Within DFT-HSE06, Bi$_{2}$SrO$_{6}$ (No. 162) (P = 7.5 GPa) is found to have an average electron effective mass of 0.39 m₀.
Within DFT-PBEsol, LaAuSbBi (Pmm2) (remark: doubtful) is found to have a DOS within ~0.2 eV of E$_{F}$ of 0.356 states/eV per atom.
Hf$_{4}$Ba$_{5}$O$_{13}$ (No. 139) ([001] axis strained by +2%, remaining dimensions unchanged) was studied in CHGNet 0.3.0 (machine-learned potential), where its elastic strain energy equals 3.832 meV atom⁻¹ and its uniaxial stress (tension positive) equals 3.718 GPa.
Within HSE12, AlCdCl$_{5}$ (No. 71) is found to have a calculated lowest direct band-gap energy E$_{dir}$ of 3.474 eV.
SnTaS$_{2}$Se$_{2}$ (No. 164) was studied in r2SCAN+rVV10, where its formation energy per atom equals -0.73 eV per atom.
Bi$_{2}$GdO$_{4}$Cl (No. 123) (-1% biaxial strain parallel to (001)) was studied in MACE-MPA-0 (machine-learned potential), where its lowest q = 0 optical phonon frequency ν$_{opt}$ (minus sign if imaginary) equals 56.16 1/cm.
Au$_{2}$AgCsSe$_{2}$ (No. 12) was studied in DFT-HSE06, where its shortest center-to-vertex distance in the Ag coordination polyhedron equals 2.529 Å and its distance from silver to the furthest atom in its first coordination sphere equals 2.529 Å.
AlInAs$_{2}$ (No. 156) ((11$\bar{2}$0)-plane biaxial strain: -3%, cell clamped out of plane) was studied in evGW0@r2SCAN, where its calculated band gap equals 1.62 eV.
In$_{2}$IrCa (No. 63) (using the SrIrIn$_{2}$ cell parameters) was studied in DFT-r2SCAN, where its R at 589 nm equals 50.80 %, its n(589 nm) equals 2.509, its k (589 nm) equals 2.844, its n(193 nm) equals 1.268 and its k (193 nm) equals 1.889.
Within DFT-HSE06, Au$_{3}$Ta (No. 225) is found to have a calculated band gap of 0.00 eV.
Within DFT-HSE06, B$_{4}$SbAsP$_{2}$ (No. 6) (shear strain of +4.5% between the [010] and [001] directions) is found to have a nearest-neighbor distance averaged over all atoms of 1.999 Å, a shortest center-to-vertex distance in the P coordination polyhedron of 1.917 Å and a distance from phosphorus to the furthest atom in its first coordination sphere of 2.027 Å.
Ti$_{2}$SrEuO$_{6}$ (No. 121) (P = 6 GPa) was studied in HSE12s, where its maximum local spin moment equals 6.710 μ_B.
Within DFT-r2SCAN, Ru$_{2}$ScSb$_{2}$ (No. 139) is found to have a density of 8.000 g cm⁻³, a nearest-neighbor distance averaged over all atoms of 2.705 Å, a lattice constant a of 4.342 Å, a c lattice constant of 10.80 Å and an average distance from the Sb site to its 5 nearest neighbors of 2.585 Å.
Hf$_{2}$ZnSnO$_{6}$ (No. 146) was studied in rev-vdW-DF2, where its formation energy per atom equals -2.72 eV per atom.
Ti$_{2}$RuBi$_{3}$O$_{9}$ (No. 164) was studied in DFT-r2SCAN, where its V/N equals 12.4 Å^3/atom.
Within r2SCAN+D3(BJ), HfPt2S2Se4 (P3m1) is found to have a lattice constant a of 3.673 Å, a c lattice constant of 16.79 Å, a density of 8.029 g cm⁻³ and a nearest-neighbor distance averaged over all atoms of 2.508 Å.
Within rSCAN, Zr$_{2}$SrBaO$_{6}$ (No. 44) (-1% uniaxial strain parallel to [100]) is found to have a V/N of 14.3 Å^3/atom.
C9H6FNO3Se (P-1) (on the lattice of C9H6FNO3S) was studied in HSE06+D3, where its nearest-neighbor distance averaged over all atoms equals 1.245 Å and its average distance from the Se site to its 4 nearest neighbors equals 1.699 Å.
Within DFT-r2SCAN, GaAlAg$_{2}$Se$_{4}$ (No. 82) (+0.8% biaxial strain parallel to (001)) is found to have a calculated band gap of 1.27 eV.
InHf$_{3}$N (No. 221) was studied in PET-OMAD-S (machine-learned potential), where its G$_{H}$ equals 54.26 GPa, its VRH-averaged elastic modulus E equals 145.0 GPa, its elastic constant C$_{11}$ equals 238.1 GPa, its elastic constant C$_{12}$ equals 102.5 GPa, its elastic constant C$_{44}$ equals 46.71 GPa and its isotropic Poisson ratio (VRH) equals 0.336.
WZrCaO$_{6}$ (No. 149) was studied in DFT-HSE06, where its formation energy per atom equals -2.92 eV per atom.
BiScH$_{2}$ClI$_{3}$ (No. 156) was studied in r2SCAN+D3(BJ), where its hole effective mass (harmonic mean over directions) equals 0.176 m₀.
Within CHGNet 0.3.0 (machine-learned potential), Al$_{2}$NiCo$_{2}$Ru (No. 156) is found to have a V/N of 12.1 Å^3/atom.
Within DFT-HSE06, Li$_{4}$HfSc$_{5}$ (No. 123) is found to have a calculated band gap of 0.00 eV.
Co$_{8}$TaW$_{2}$Ti (No. 156) was studied in DFT-r2SCAN, where its V/N equals 12.5 Å^3/atom.
Within DFT-r2SCAN, MnAu5 (Pmmn) (-2.4% biaxial strain in the (100) plane) is found to have a net spin moment of 0.76 Bohr magnetons per atom.
Within r2SCAN+D3(BJ), In$_{3}$B$_{3}$N$_{4}$As$_{2}$ (No. 38) (remark: doubtful: the result may have an error that comes from the set-up or the analysis) is found to have a R at 589 nm of 41.38 %, a n(589 nm) of 0.821 and a k (589 nm) of 1.512.
Within PET-MAD-S 1.6 (machine-learned potential), Ga$_{6}$PAs$_{2}$Sb$_{3}$ (No. 1) is found to have a B$_{0}$ of 57 GPa.
Ir$_{10}$CrV (No. 44) was studied in DFT-PBEsol, where its DOS within ~0.4 eV of E$_{F}$ equals 0.866 states/eV per atom.
SnHfS$_{3}$Se (No. 6) was studied in r2SCAN+D3(BJ), where its V/N equals 23.6 Å^3/atom.
W$_{5}$Ti$_{4}$ (No. 139) (+2.4% uniaxial strain parallel to [100]) was studied in PET-MAD-S 1.6 (machine-learned potential), where its V/N equals 16.3 Å^3/atom.
In the lab, BiBaO3 (C2/m) at ambient pressure shows a volume of 16.51 Å³/atom (diffraction). Within vdW-DF2, BiBaO$_{3}$ (No. 221) (P = 2 GPa) is found to have a V/N of 17.8 Å^3/atom.